Computed values

HgB<sub>2</sub>C<sub>8</sub>N<sub>8</sub> (space group P-3m1), +3% equibiaxial strain in (0001) by r2SCAN+D3(BJ) → volume per atom 17.2 A^3/atom
GaAl<sub>2</sub>Sb<sub>3</sub> (space group P3m1), under 2 GPa by PET-OMAD-S (machine-learned potential) → volume per atom 27.9 A^3/atom
Ca<sub>3</sub>NP (space group P6<sub>3</sub>/mmc) by PET-MAD-S 1.6 (machine-learned potential) → volume per atom 21.2 A^3/atom; vs experiment: Ca3NP (Pm-3m): volume = 21.16 Å³/atom (diffraction)
Ba<sub>2</sub>Bi<sub>3</sub> (space group Immm), -1% equibiaxial strain in (001) by HSE06 hybrid DFT → volume per atom 38.3 A^3/atom; vs experiment: unstrained Ba2Bi3 (Immm): volume = 38.43 Å³/atom (293 K, diffraction)
Ag<sub>2</sub>LiSbTe<sub>4</sub> (space group I-42m) by r2SCAN+SOC → volume per atom 33.4 A^3/atom
CsBiSeS (space group Cm) by DFT (PBEsol) → volume per atom 31.4 A^3/atom
YAgO<sub>2</sub> (space group P6<sub>3</sub>/mmc), under 4 GPa by DFT (PBEsol) → volume per atom 15.6 A^3/atom
La<sub>6</sub>Cu<sub>3</sub>Ni (space group Amm2) by r2SCAN meta-GGA → volume per atom 26.8 A^3/atom
MoIr5 (space group Cmmm), at 4 GPa by r2SCAN meta-GGA → volume per atom 14.2 A^3/atom
Sc<sub>2</sub>AuIn (space group P4/mmm) by DFT-LDA → volume per atom 19.5 A^3/atom
RbGe (space group P-62m) by DFT (PBEsol) → volume per atom 45.2 A^3/atom; vs experiment: RbGe (P-43n): volume = 35.92 Å³/atom (296 K, diffraction)
ordered PdIn<sub>0.5</sub>Ga<sub>0.5</sub> (space group P4/mmm) by HISS → volume per atom 15.8 A^3/atom
MgZnSSe (space group P6<sub>3</sub>mc), under 2 GPa by DFT (PBEsol) → volume per atom 21.8 A^3/atom
MgZn<sub>4</sub>Se<sub>3</sub>Te<sub>2</sub> (space group Cm) by r2SCAN meta-GGA → volume per atom 25.8 A^3/atom
Cs2PbF2At2 (space group I4/mmm), at 1.5 GPa by HSE06 hybrid DFT → volume per atom 33.7 A^3/atom
AlB2-type ZrB2 (space group P6/mmm), -0.5% biaxial strain in the (10-10) plane by MS1 → volume per atom 10.2 A^3/atom; vs experiment: unstrained ZrB2 (P6/mmm): volume = 10.18 Å³/atom (diffraction)